PET-MAD-S 1.6 (machine-learned potential) gives YSc2Al2N5 (R-3m) a VRH shear modulus G of 139.7 GPa, a Hill Young's modulus EH of 340.9 GPa, an elastic tensor component C11 of 403.5 GPa, an elastic tensor component C12 of 123.5 GPa, an elastic tensor component C13 of 78.27 GPa and an elastic tensor component C33 of 460.1 GPa.
DFT-PBE predicts that Cu3Au-type Ni3Pt (+2.25% equibiaxial strain in (001), other strain components zero) has a magnetization M of 0.63 μB/atom. As measured, unstrained Ni3Pt (Cu3Au type, Pm-3m) has a saturation moment per atom of 0.415 μB (0 K, ordered state).
DFT-r2SCAN gives ScAuGe (P63mc) (under an applied pressure of 5 GPa) (remark: doubtful) an average DOS within approximately ±0.2 eV of the Fermi level of 0.138 states/eV per atom.
DFT-r2SCAN gives Ni6MgAlC2 (P4/mmm) (under an applied pressure of 15 GPa) an average DOS within approximately ±0.2 eV of the Fermi level of 0.483 states/eV per atom.
DFT-PBEsol gives Ti4CN3 (R-3m) ((0001) biaxial strain, ε = -0.75%) a (0001) out-of-plane strain of 0.476 %.
DFT-r2SCAN gives A7 elemental antimony (remark: doubtful) an average DOS within approximately ±0.2 eV of the Fermi level of 0.057 states/eV per atom.
DFT-PBE predicts that a sheet of HfSn3Se6S2 has a CBM effective mass of 0.35 m0.
DFT-r2SCAN gives Al3NSb2 (P3m1) a theoretical density of 4.162 g cm⁻³, an average nearest-neighbor distance of 2.292 angstrom, a lattice constant a of 3.960 angstrom, a c lattice constant of 9.941 angstrom and an average of the 4 shortest interatomic distances from the Sb site of 2.591 angstrom.
RPBE predicts that GaAlAs2 (P3m1) has an atomic volume of 24.4 Å³ per atom.
DFT-PBEsol predicts that In3GaAsSb3 (Pmm2) (uniaxial [010] strain of -0.8%) has a calculated band gap Eg of 0.00 eV.
HSE06@PBE gives delta-MgB2H8 ((100) biaxial strain, ε = -0.5%) a calculated lowest direct band-gap energy E_dir of 6.600 eV.
GFN1-xTB (tight binding) gives SnSi3 (P-3m1) ((10-10) biaxial strain, ε = -1%) a lowest optical phonon frequency at Γ (imaginary shown as negative) of 28.60 cm⁻¹.
rev-vdW-DF2 predicts that TaSnPtS6 (P3m1) has an atomic volume of 20.4 Å³ per atom.
DFT-PBE predicts that alpha-quartz SiO2 (P3221) has a VRH shear modulus G of 41.65 GPa, a Hill Young's modulus EH of 86.46 GPa, an elastic tensor component C11 of 81.12 GPa, an elastic tensor component C12 of -1.17 GPa and an elastic tensor component C13 of 8.18 GPa. In experiments on it, the shear modulus is 44.1 GPa (single crystal, Hill average of measured single-crystal constants), the Young's modulus is 76 GPa (quartz, single crystal, whisker, along whisker axis), the C11 is 86.74 GPa (quartz, single crystal, 298 K), the C12 is 7.09 GPa (α-quartz, single crystal, 293 K, ultrasonic) and the C13 is 11.91 GPa (quartz, single crystal, constant electric field).
WC predicts that cubic strontium titanium trioxide has an atomic volume of 11.9 Å³ per atom. Experimentally, it has a volume of 11.85 Å³/atom (diffraction).
DFT-PBE gives TiSi2C2Sn (P3m1) an average DOS within approximately ±0.2 eV of the Fermi level of 0.451 states/eV per atom and a largest local spin magnetic moment μ_spin of 0.107 μB.